Calculated properties

| formula | symmetry | system | functional | atomic volume [Å³/atom] | experiment |
|---|---|---|---|---|---|
| Cs3GdCl6 | Fm-3m | - | PBE+U | 42.4 | - |
| Mg2TiGeO6 | R3 | +0.5% biaxial strain in the (0001) plane | rigid-ion Morse (force field) | 10.3 | - |
| rock-salt niobium carbide | Fm-3m | -1.6% (001) biaxial strain | DFT-LDA | 10.6 | unstrained NbC (Fm-3m): volume 11.16 Å³/atom (diffraction) |
| LaC6 | Pm-3m | - | r2SCAN+rVV10 | 10.4 | - |
| FeB-type hafnium monosilicide | - | - | DFT (PBEsol) | 16.7 | volume 16.97 Å³/atom (diffraction) |
| ordered KTa0.5Nb0.5O3 | C2 | - | r2SCAN+rVV10 | 15.6 | - |
| ordered Pt2Ge0.5Si0.5 | C2/m | - | DFT (PBEsol) | 15.8 | - |
| ordered AlP0.5As0.5 | R3m | uniaxial strain ∥ [0001]: +0.5% | GFN1-xTB (tight binding) | 21.5 | - |
| Cu3Au-type Ni3Mn | - | -1% (111) biaxial strain | DFT (PBEsol) | 10.6 | unstrained Ni3Mn (Pm-3m): volume 11.60 Å³/atom (diffraction) |
| Ag3In | P-3m1 | - | DFT-LDA | 17.6 | Ag3In (Pm-3m): volume 17.79 Å³/atom (diffraction) |
| TaSe2 | P63/mmc | -0.75% biaxial strain in the (0001) plane | PBE+D3(BJ) | 21.2 | unstrained TaSe2 (P63/mmc): volume 21.58 Å³/atom (diffraction) |
| rock-salt BaSe | Fm-3m | at 1 GPa | PET-OMat-S+D3(BJ) (machine-learned potential) | 35.2 | BaSe (Fm-3m) at ambient pressure: volume 35.94 Å³/atom (diffraction) |